Task: estimate the r2SCAN result for Hf2InN (space group P63/mmc).
Answer: heat of formation -1.13 eV atom⁻¹

Task: estimate the HSE06 result for IrCu₂Al₃ (space group #65).
Answer: heat of formation -0.54 eV atom⁻¹

Task: estimate the PET-MAD-S 1.6+D3(BJ) (machine-learned potential) result for MgZn₂F₆ (space group #162).
Answer: heat of formation -3.01 eV atom⁻¹

Q: What does r2SCAN give for CaNi₂Si (space group #59)?
A: The heat of formation is -0.55 eV atom⁻¹.

Q: What does MACE-MPA-0 (machine-learned potential) give for Sr₃Ti₂ZrO₉ (space group #164)?
A: The heat of formation is -3.31 eV atom⁻¹.

Task: estimate the HSE06 result for Al₄PN₂Sb (space group #115).
Answer: heat of formation -0.55 eV atom⁻¹

Q: What does LDA give for ordered NaTa₀.₅Nb₀.₅O₃ (space group #44) (remark: doubtful: it includes the strain energy of another functional's geometry)?
A: The heat of formation is -2.89 eV atom⁻¹.

Experiment gives Zn2SiO4 (R-3) a formation enthalpy of -1636.7 kJ/mol (298 K).
Q: What does LDA give for Zn2SiO4 (space group I-42m)?
A: The heat of formation is -2.31 eV atom⁻¹.

Q: What does PBEsol give for RbCd₄P₂As (space group #166)?
A: The heat of formation is -0.20 eV atom⁻¹.

Q: What does PBEsol give for NaSr₂AcTe₄ (space group #10)?
A: The heat of formation is -1.53 eV atom⁻¹.

Task: estimate the LAK result for YRu₆P₄ (space group #187).
Answer: heat of formation -0.80 eV atom⁻¹

Q: What does r2SCAN give for Ti₅Cr (space group #65)?
A: The heat of formation is 0.08 eV atom⁻¹.

Q: What does mBEEF give for AgSn4 (space group Ccce)?
A: The heat of formation is 0.06 eV atom⁻¹.

Q: What does r2SCAN+rVV10 give for SnTi₂S₅Se (space group #8)?
A: The heat of formation is -1.19 eV atom⁻¹.

Task: estimate the r2SCAN+D3(BJ)-ATM+SOC result for MgScCu₃Ag (space group #160).
Answer: heat of formation -0.17 eV atom⁻¹

Task: estimate the PBEsol result for ordered In₀.₈Al₀.₂Sb (space group #160).
Answer: heat of formation -0.07 eV atom⁻¹

In experiments on AgInTe2 (I-42d), the formation enthalpy is -115 kJ/mol (at 298 K, by electromotive force measurements).
Task: estimate the PET-OMat-S (machine-learned potential) result for AgInTe₂ (space group #160).
Answer: heat of formation -0.25 eV atom⁻¹

Q: What does r2SCAN+rVV10 give for PbSnTe2 (space group R-3m)?
A: The heat of formation is -0.39 eV atom⁻¹.

Q: What does rSCAN give for ordered InAs₀.₂₅Sb₀.₇₅ (space group #121) (remark: doubtful: it includes the strain energy of another functional's geometry)?
A: The heat of formation is -0.27 eV atom⁻¹.

Task: estimate the HSE06 result for In₄Al₄NAs₇ (space group #160).
Answer: heat of formation -0.39 eV atom⁻¹

Task: estimate the MACE-MPA-0 (machine-learned potential) result for Mg₃HfZr₂N₆ (space group #12).
Answer: heat of formation -1.42 eV atom⁻¹

Q: What does r2SCAN give for Y₃ZrN₄ (space group #65)?
A: The heat of formation is -1.99 eV atom⁻¹.

Experiment gives Pt3Al (P4/mbm) a formation enthalpy of -280 kJ/mol (quoted from the de Boer 1988 and Pretorius 1991 compilations).
Q: What does r2SCAN+SOC give for D0c Pt₃Al?
A: The heat of formation is -0.70 eV atom⁻¹.

Task: estimate the SCAN+rVV10 result for Cu₂CoGeSe₄ (space group #121) (remark: doubtful: it includes the strain energy of another functional's geometry).
Answer: heat of formation -0.27 eV atom⁻¹